Simulation summary

ordered GaAs0.8Sb0.2 (#44) (+0.5% isotropic strain within the (010) plane) was studied in DFT (PBEsol), where its energy relative to the unstrained cell equals 0.425 meV/atom and its mean in-plane stress, positive in tension equals 0.683 GPa.
Within DFT (PBE), orthorhombic MnNiGe (Pnma) is found to have a magnetic moment of 0.99 μB per atom.
L12 AuCu3 (Pm-3m) was studied in PBE+D3, where its density of states within about 0.2 eV of the Fermi level equals 0.282 states/eV per atom and its mean Fermi velocity equals 8.306 10⁵ m/s.
Within r2SCAN meta-GGA, ordered W0.5Mo0.5Al5 (#149) (+1.5% [1-100] uniaxial strain, lateral dimensions fixed) is found to have a computed band gap of 0.00 eV.
ordered Ga0.5Al0.5P0.25Sb0.75 (#115) was studied in DFT (PBEsol), where its density equals 4.589 g/cm³, its mean distance to the nearest neighbour equals 2.566 Å, its lattice constant a equals 4.219 Å, its lattice constant c equals 11.98 Å and its mean distance from the P site to its 4 nearest neighbours equals 2.454 Å.
ordered KBr0.5I0.5 (#123) was studied in DFT (PBEsol), where its electron effective mass equals 0.35 electron masses.
W5Mo2N7 (P-6m2) was studied in r2SCAN+rVV10, where its density of states within about 0.4 eV of the Fermi level equals 0.505 states/eV per atom.
Al2LuLaO6 (#123) (P = 1.5 GPa) was studied in DFT (PBE), where its lattice constant a equals 3.732 Å, its lattice constant c equals 7.459 Å, its density equals 7.414 g/cm³, its mean distance to the nearest neighbour equals 2.005 Å, its shortest distance from Lu to its first shell of neighbours equals 2.588 Å and its longest distance from Lu to its first shell of neighbours equals 2.639 Å.
Within r2SCAN meta-GGA, Ti5PbBa4O15 (#123) (uniaxial strain ε = -0.5% along [110]) is found to have a lattice constant a of 3.979 Å, a lattice constant c of 19.95 Å, a density of 6.497 g/cm³, a mean distance to the nearest neighbour of 2.150 Å, a shortest distance from Ti to its first shell of neighbours of 1.951 Å and a longest distance from Ti to its first shell of neighbours of 2.009 Å.
SnMgO2 (#74) was studied in SevenNet-l3i5+D3(BJ) (machine-learned potential), where its volume equals 16.7 Å³ per atom.
A two-dimensional crystal of Hf3S5Te (in-plane εxx = εyy = +1.5%) was studied in DFT (PBE), where its electron affinity equals 4.89 eV.
Within PBE+U, Li3AuMn2O4 (Fddd) is found to have a computed gap between filled and empty bands at the mesh's k-points, which can be wider than the band gap (0 if under 0.1 eV) of 0.57 eV.
Within DFT-LDA, MoNbS3Se (#156) (P = 6 GPa) (remark: doubtful) is found to have a density of states within about 0.4 eV of the Fermi level of 0.360 states/eV per atom.
Within DFT (PBEsol), cubic perovskite HfPbO3 is found to have a computed smallest direct gap of 2.364 eV. As measured, HfPbO3 (perovskite, Pbam) has a band gap of 3.4 eV (optical measurement).
Within MACE-MPA-0 (machine-learned potential), Ga4Ti5 (#193) (uniaxial strain ε = +2% along [0001]) is found to have an energy relative to the unstrained cell of 3.662 meV/atom and a uniaxial stress, positive in tension of 3.614 GPa.
WCrO6 (P4/mmm) was studied in PET-OMat-S (machine-learned potential), where its bulk modulus equals 141 GPa.